Simulation summary

According to PBEsol, GaAl3O6 (R3) (-1% uniaxial strain along [11-20]) (remark: doubtful) has a hole mass (harmonic mean over directions) of 1.691 m_e.

At the vdW-DF-C09 level, the cesium barium tin iodide Cs2BaSnI6 (P4/m, tetragonal) ((001) biaxial strain, ε∥ = +1%, ε⊥ = 0) shows a computed smallest direct gap of 1.590 eV.

At the PET-OMat-S+D3(BJ) (machine-learned potential) level, Cu2HgSiTe4 (Aem2) shows a shear modulus (Hill average) of 18.93 GPa, a Young's modulus (Hill average) of 50.87 GPa, a highest zone-centre vibration of the computed cell of 332.8 cm⁻¹, an energy relative to the I-42m order of 23.18 meV/atom, a Poisson's ratio (Hill average) of 0.344 and a longitudinal speed of sound in a polycrystal of 3.485 km/s.

At the PBEsol level, wurtzite GaP (P63mc, hexagonal) (+1% [11-20] uniaxial strain) shows a mean transverse strain of -0.217 %.

At the PBEsol level, HfSi5N8 (R-3m, rhombohedral) shows a bulk modulus of 266 GPa.

At the LDA level, ScInGaN3 (Cm) (remark: doubtful: it includes the strain energy of another functional's geometry) shows an energy of formation of -1.0 eV/atom.

At the PET-OMAD-S (machine-learned potential) level, ordered AgI0.5Br0.5 (P4/mmm, tetragonal) shows an energy relative to the P4/nmm order of 2.223 meV/atom.

According to RPBE, RbAlO2 (Fd-3m) (+1.6% biaxial strain in the (001) plane) has a volume of 17 Å³/atom. In the lab, unstrained RbAlO2 (Fd-3m) shows a volume of 15.47 Å³/atom (diffraction).